Calculated properties

formula	symmetry	case	measured	theory	remark	result
wurtzite beryllium telluride	-	temperature: 300	-	r²SCAN+rVV10	-	lattice thermal conductivity along the most conductive direction at room temperature (BTE, r2SCAN) 66.02 W m-1 K-1; average lattice thermal conductivity κ$_{L}$ at room temperature without isotope scattering (Boltzmann transport equation, r2SCAN) 127.68 W m-1 K-1; relative weight of four-phonon processes in the scattering of heat-conducting phonons at room temperature (r2SCAN Boltzmann transport) 10.9 %; mean free path above which phonons carry half of the heat at room temperature (Boltzmann transport, r²SCAN) 144.1 nm; phononic thermal conductivity κ$_{ph}$ parallel to the crystallographic a axis at room temperature from the BTE at the r2SCAN level 66.02 W m-1 K-1; lattice contribution to the thermal conductivity along b at room temperature (Boltzmann transport, r2SCAN meta-GGA) 66.02 W m-1 K-1
GeS$_{2}$ (germanium(IV) sulfide)	P4$_{2}$/nmc, tetragonal	temperature: 300	-	r²SCAN+rVV10	-	lattice thermal conductivity along the most conductive direction at room temperature (BTE, r2SCAN) 35.90 W m-1 K-1; average lattice thermal conductivity κ$_{L}$ at room temperature without isotope scattering (Boltzmann transport equation, r2SCAN) 25.73 W m-1 K-1; relative weight of four-phonon processes in the scattering of heat-conducting phonons at room temperature (r2SCAN Boltzmann transport) 9.0 %; mean free path above which phonons carry half of the heat at room temperature (Boltzmann transport, r²SCAN) 51.9 nm; phononic thermal conductivity κ$_{ph}$ parallel to the crystallographic a axis at room temperature from the BTE at the r2SCAN level 35.90 W m-1 K-1; lattice contribution to the thermal conductivity along b at room temperature (Boltzmann transport, r2SCAN meta-GGA) 35.90 W m-1 K-1
indium iridium sulfide In$_{7}$Ir$_{9}$S$_{24}$	C2/m, monoclinic	-	-	r²SCAN+rVV10	-	lattice thermal conductivity along the most conductive direction at room temperature (BTE, r2SCAN) 10.37 W m-1 K-1
niobium ruthenium sulfide Nb$_{2}$RuS$_{6}$	Cm, monoclinic	temperature: 300	-	r²SCAN+rVV10	-	lattice thermal conductivity along the most conductive direction at room temperature (BTE, r2SCAN) 52.20 W m-1 K-1; average lattice thermal conductivity κ$_{L}$ at room temperature without isotope scattering (Boltzmann transport equation, r2SCAN) 35.95 W m-1 K-1; relative weight of four-phonon processes in the scattering of heat-conducting phonons at room temperature (r2SCAN Boltzmann transport) 2.4 %; mean free path above which phonons carry half of the heat at room temperature (Boltzmann transport, r²SCAN) 122.4 nm; phononic thermal conductivity κ$_{ph}$ parallel to the crystallographic a axis at room temperature from the BTE at the r2SCAN level 52.20 W m-1 K-1; lattice contribution to the thermal conductivity along b at room temperature (Boltzmann transport, r2SCAN meta-GGA) 48.66 W m-1 K-1
CuAlO$_{2}$ (cuprous aluminate)	I$\bar{4}$m2, tetragonal	-	-	DFT-r2SCAN	-	lattice thermal conductivity along the most conductive direction at room temperature (BTE, r2SCAN) 27.94 W m-1 K-1
chalcopyrite zinc germanium arsenide	I$\bar{4}$2d, tetragonal	temperature: 300	thermal conductivity = 10.5 W/(m K) (298 K)	r²SCAN+rVV10	-	lattice thermal conductivity along the most conductive direction at room temperature (BTE, r2SCAN) 21.20 W m-1 K-1; average lattice thermal conductivity κ$_{L}$ at room temperature without isotope scattering (Boltzmann transport equation, r2SCAN) 21.19 W m-1 K-1; relative weight of four-phonon processes in the scattering of heat-conducting phonons at room temperature (r2SCAN Boltzmann transport) 8.8 %; mean free path above which phonons carry half of the heat at room temperature (Boltzmann transport, r²SCAN) 243.2 nm; phononic thermal conductivity κ$_{ph}$ parallel to the crystallographic a axis at room temperature from the BTE at the r2SCAN level 20.27 W m-1 K-1; lattice contribution to the thermal conductivity along b at room temperature (Boltzmann transport, r2SCAN meta-GGA) 20.27 W m-1 K-1
LiNbO2	P63/mmc	temperature: 300	-	DFT-r2SCAN	-	lattice thermal conductivity along the most conductive direction at room temperature (BTE, r2SCAN) 27.58 W m-1 K-1; average lattice thermal conductivity κ$_{L}$ at room temperature without isotope scattering (Boltzmann transport equation, r2SCAN) 20.42 W m-1 K-1; relative weight of four-phonon processes in the scattering of heat-conducting phonons at room temperature (r2SCAN Boltzmann transport) 16.0 %; mean free path above which phonons carry half of the heat at room temperature (Boltzmann transport, r²SCAN) 22.2 nm; phononic thermal conductivity κ$_{ph}$ parallel to the crystallographic a axis at room temperature from the BTE at the r2SCAN level 27.58 W m-1 K-1; lattice contribution to the thermal conductivity along b at room temperature (Boltzmann transport, r2SCAN meta-GGA) 27.58 W m-1 K-1
AlLuTeO$_{6}$	P312, trigonal	temperature: 300	-	DFT-r2SCAN	-	lattice thermal conductivity along the most conductive direction at room temperature (BTE, r2SCAN) 13.94 W m-1 K-1; average lattice thermal conductivity κ$_{L}$ at room temperature without isotope scattering (Boltzmann transport equation, r2SCAN) 13.23 W m-1 K-1; relative weight of four-phonon processes in the scattering of heat-conducting phonons at room temperature (r2SCAN Boltzmann transport) 3.1 %; mean free path above which phonons carry half of the heat at room temperature (Boltzmann transport, r²SCAN) 63.0 nm; phononic thermal conductivity κ$_{ph}$ parallel to the crystallographic a axis at room temperature from the BTE at the r2SCAN level 13.94 W m-1 K-1; lattice contribution to the thermal conductivity along b at room temperature (Boltzmann transport, r2SCAN meta-GGA) 13.94 W m-1 K-1
Y2Si2O7	Fd-3m	temperature: 300	Y2Si2O7 (C2/m): thermal conductivity = 6.5 W/(m K) (polycrystal, 295 K, TDTR on single grains)	DFT-r2SCAN	-	lattice thermal conductivity along the most conductive direction at room temperature (BTE, r2SCAN) 7.80 W m-1 K-1; average lattice thermal conductivity κ$_{L}$ at room temperature without isotope scattering (Boltzmann transport equation, r2SCAN) 7.82 W m-1 K-1; relative weight of four-phonon processes in the scattering of heat-conducting phonons at room temperature (r2SCAN Boltzmann transport) 9.3 %; mean free path above which phonons carry half of the heat at room temperature (Boltzmann transport, r²SCAN) 37.4 nm; phononic thermal conductivity κ$_{ph}$ parallel to the crystallographic a axis at room temperature from the BTE at the r2SCAN level 7.80 W m-1 K-1; lattice contribution to the thermal conductivity along b at room temperature (Boltzmann transport, r2SCAN meta-GGA) 7.80 W m-1 K-1
CdSb2	I4122	temperature: 300	-	r²SCAN+rVV10	-	lattice thermal conductivity along the most conductive direction at room temperature (BTE, r2SCAN) 2.52 W m-1 K-1; average lattice thermal conductivity κ$_{L}$ at room temperature without isotope scattering (Boltzmann transport equation, r2SCAN) 1.73 W m-1 K-1; relative weight of four-phonon processes in the scattering of heat-conducting phonons at room temperature (r2SCAN Boltzmann transport) 15.0 %; mean free path above which phonons carry half of the heat at room temperature (Boltzmann transport, r²SCAN) 43.9 nm; phononic thermal conductivity κ$_{ph}$ parallel to the crystallographic a axis at room temperature from the BTE at the r2SCAN level 1.33 W m-1 K-1; lattice contribution to the thermal conductivity along b at room temperature (Boltzmann transport, r2SCAN meta-GGA) 1.33 W m-1 K-1
zinc-blende MgSe	F-43m	temperature: 300	-	DFT-r2SCAN	-	lattice thermal conductivity along the most conductive direction at room temperature (BTE, r2SCAN) 26.85 W m-1 K-1; average lattice thermal conductivity κ$_{L}$ at room temperature without isotope scattering (Boltzmann transport equation, r2SCAN) 29.80 W m-1 K-1; relative weight of four-phonon processes in the scattering of heat-conducting phonons at room temperature (r2SCAN Boltzmann transport) 15.9 %; mean free path above which phonons carry half of the heat at room temperature (Boltzmann transport, r²SCAN) 88.6 nm; phononic thermal conductivity κ$_{ph}$ parallel to the crystallographic a axis at room temperature from the BTE at the r2SCAN level 26.85 W m-1 K-1; lattice contribution to the thermal conductivity along b at room temperature (Boltzmann transport, r2SCAN meta-GGA) 26.85 W m-1 K-1
Fe2Ga2AlN5	I-4m2	temperature: 300	-	DFT-r2SCAN	without scattering by spins	lattice thermal conductivity along the most conductive direction at room temperature (BTE, r2SCAN) 97.94 W m-1 K-1; average lattice thermal conductivity κ$_{L}$ at room temperature without isotope scattering (Boltzmann transport equation, r2SCAN) 93.07 W m-1 K-1; phononic thermal conductivity κ$_{ph}$ parallel to the crystallographic a axis at room temperature from the BTE at the r2SCAN level 97.94 W m-1 K-1; lattice contribution to the thermal conductivity along b at room temperature (Boltzmann transport, r2SCAN meta-GGA) 97.94 W m-1 K-1; κ$_{L}$ along c at room temperature (r2SCAN-BTE) 68.14 W m-1 K-1
NaAlO2	P63/mmc	temperature: 300, grain: 20	-	DFT-r2SCAN	-	lattice thermal conductivity along the most conductive direction at room temperature (BTE, r2SCAN) 26.18 W m-1 K-1; average lattice thermal conductivity κ$_{L}$ at room temperature without isotope scattering (Boltzmann transport equation, r2SCAN) 21.87 W m-1 K-1; relative weight of four-phonon processes in the scattering of heat-conducting phonons at room temperature (r2SCAN Boltzmann transport) 6.0 %; mean free path above which phonons carry half of the heat at room temperature (Boltzmann transport, r²SCAN) 12.9 nm; phononic thermal conductivity κ$_{ph}$ parallel to the crystallographic a axis at room temperature from the BTE at the r2SCAN level 26.18 W m-1 K-1; lattice contribution to the thermal conductivity along b at room temperature (Boltzmann transport, r2SCAN meta-GGA) 26.18 W m-1 K-1
AlN (aluminum nitride)	-	temperature: 300, grain: 20	thermal conductivity = 2.85 W/(cm K) (2H)	DFT-r2SCAN	-	lattice thermal conductivity along the most conductive direction at room temperature (BTE, r2SCAN) 349.46 W m-1 K-1; average lattice thermal conductivity κ$_{L}$ at room temperature without isotope scattering (Boltzmann transport equation, r2SCAN) 337.22 W m-1 K-1; relative weight of four-phonon processes in the scattering of heat-conducting phonons at room temperature (r2SCAN Boltzmann transport) 2.1 %; mean free path above which phonons carry half of the heat at room temperature (Boltzmann transport, r²SCAN) 272.4 nm; phononic thermal conductivity κ$_{ph}$ parallel to the crystallographic a axis at room temperature from the BTE at the r2SCAN level 349.46 W m-1 K-1; lattice contribution to the thermal conductivity along b at room temperature (Boltzmann transport, r2SCAN meta-GGA) 349.46 W m-1 K-1
zinc manganese sulfide ZnMnS$_{2}$	P$\bar{4}$m2, tetragonal	temperature: 300	-	DFT-r2SCAN	without scattering by spins	lattice thermal conductivity along the most conductive direction at room temperature (BTE, r2SCAN) 23.26 W m-1 K-1; average lattice thermal conductivity κ$_{L}$ at room temperature without isotope scattering (Boltzmann transport equation, r2SCAN) 23.86 W m-1 K-1; phononic thermal conductivity κ$_{ph}$ parallel to the crystallographic a axis at room temperature from the BTE at the r2SCAN level 23.26 W m-1 K-1; lattice contribution to the thermal conductivity along b at room temperature (Boltzmann transport, r2SCAN meta-GGA) 23.26 W m-1 K-1; κ$_{L}$ along c at room temperature (r2SCAN-BTE) 21.94 W m-1 K-1
BaBe3O4	P-62c	temperature: 300, grain: 20	-	DFT-r2SCAN	-	lattice thermal conductivity along the most conductive direction at room temperature (BTE, r2SCAN) 17.80 W m-1 K-1; average lattice thermal conductivity κ$_{L}$ at room temperature without isotope scattering (Boltzmann transport equation, r2SCAN) 16.40 W m-1 K-1; relative weight of four-phonon processes in the scattering of heat-conducting phonons at room temperature (r2SCAN Boltzmann transport) 3.5 %; mean free path above which phonons carry half of the heat at room temperature (Boltzmann transport, r²SCAN) 43.9 nm; phononic thermal conductivity κ$_{ph}$ parallel to the crystallographic a axis at room temperature from the BTE at the r2SCAN level 17.80 W m-1 K-1; lattice contribution to the thermal conductivity along b at room temperature (Boltzmann transport, r2SCAN meta-GGA) 17.80 W m-1 K-1